At the HSE12s level, a sheet of Sn2InSbSe5 in Cmc21 (2 layers) shows a calculated minimum direct energy gap of 1.367 eV.
According to HISS+SOC, the (11-20) surface of IrF3 in R-3c (7.4 Å film) has a calculated minimum direct energy gap of 3.155 eV.
At the DFT (LDA) level, Ca4 Mg1 Te5 in R-3m, rhombohedral shows a calculated minimum direct energy gap of 2.267 eV.
At the DFT-r2SCAN level, the (0 1 0) facet of Be1 Se2 Zn1 in Pmc21, orthorhombic (thickness t = 19.8 Å) shows a calculated minimum direct energy gap of 2.950 eV.
At the TASK level, Li1 Na1 Se2 Zn1 in C2/m, monoclinic shows a calculated minimum direct energy gap of 3.628 eV.
According to HISS, a two-dimensional (2D) nanosheet of S2 Se2 Sn1 Zr1 in Pmn21, orthorhombic (1 monolayer) has a calculated minimum direct energy gap of 1.849 eV.
At the evGW0@r²SCAN level, a sheet of SbSeCl in P3m1 (2 layers) shows a calculated minimum direct energy gap of 1.909 eV.
According to r²SCAN+D4, In4S2Se3Te in Pm has a calculated minimum direct energy gap of 0.751 eV.
At the r²SCAN+D3(BJ)-ATM level, the (1 0 0) facet of Al1 B2 N2 P1 in I-4m2, tetragonal (thickness t = 5.9 Å) (remark: doubtful: the cells may differ in a second way, such as a distortion that only some of them made, so their differences needn't come from the stated change) shows a calculated minimum direct energy gap of 1.351 eV.
At the DFT-HSE06 level, the (1 0 0) facet of F5 K2 Na1 O1 Ti1 in I4mm, tetragonal (thickness t = 8.8 Å) shows a calculated minimum direct energy gap of 5.919 eV.
At the DFT-HSE06 level, the (0 1 0) facet of Cd2 Mg1 S1 Te2 in Cm, monoclinic (thickness t = 6.6 Å) shows a calculated minimum direct energy gap of 2.761 eV.
According to DFT-r2SCAN, the (11-20) facet of Hg2 Se3 Zn1 in P3m1, trigonal (thickness t = 10.5 Å) has a calculated minimum direct energy gap of 0.956 eV.
According to DFT (LDA), a two-dimensional (2D) nanosheet of Bi2 Se2 Te1 in R3m, rhombohedral (3L) (remark: doubtful: the gap is so narrow that the bands may be crossed or inverted) has a calculated minimum direct energy gap of 0.167 eV. In experiments on bulk Bi2 Se2 Te1 (alloy, R-3m), the band gap is 0.25 eV (ARPES at 10-80 K).
At the DFT-HSE06 level, a (010)-oriented film of Be1 Hg4 Te5 (thickness: approx. 9 Å, indexing: ordered cell, substitution: Se for outermost Te) shows a calculated minimum direct energy gap of 1.360 eV.
At the HISS level, the (0 1 0) facet of Al1 As4 B1 Ga2 in Cm, monoclinic (thickness t = 5.7 Å) shows a calculated minimum direct energy gap of 0.906 eV.
At the DFT-HSE06 level, the (1 0 1) facet of Al1 Ga1 Se4 Sr1 in P4/nbm, tetragonal (thickness t = 9.6 Å) shows a calculated minimum direct energy gap of 2.923 eV.
According to DFT (LDA), a two-dimensional (2D) nanosheet of Mo1 O6 W1 in Pm, monoclinic (2L) has a calculated minimum direct energy gap of 1.736 eV.
At the BEEF-vdW level, the (1 0 0) facet of Ga1 I4 Na3 in I4/mmm, tetragonal (thickness t = 16.0 Å) shows a calculated minimum direct energy gap of 2.527 eV.
At the HLE17 level, Al1 Ga2 In1 P4 in P3m1, trigonal shows a calculated minimum direct energy gap of 1.603 eV.
According to DFT-HSE06, the (11-20) facet of Ge4 S3 Sn1 Te2 in R3m, rhombohedral (thickness t = 8.1 Å) has a calculated minimum direct energy gap of 1.309 eV.
At the DFT-HSE06 level, SrAg2Te2 in C2/c shows a calculated minimum direct energy gap of 1.819 eV.
According to r²SCAN+D3(BJ), I2 S2 Ti1 in P-1, triclinic has a calculated minimum direct energy gap of 0.978 eV.
According to HSEsol+SOC, a two-dimensional (2D) nanosheet of Sb2 Sc2 Se3 Te3 in Cm, monoclinic (1 monolayer) has a calculated minimum direct energy gap of 0.807 eV.
At the DFT-HSE06 level, the (1 0 0) facet of aluminum arsenate in Cmmm, orthorhombic (thickness t = 6.0 Å) shows a calculated minimum direct energy gap of 1.011 eV.